CsSmSiS4 (P212121): theory against experiment

Volume
- calculated, DFT-r2SCAN: 27.84 Å³/atom
- calculated, DFT-HSE06: 28.18 Å³/atom
- calculated, HSEsol: 26.83 Å³/atom
- calculated, r2SCAN+rVV10: 26.94 Å³/atom
- expt.: 27.34 Å³/atom (diffraction)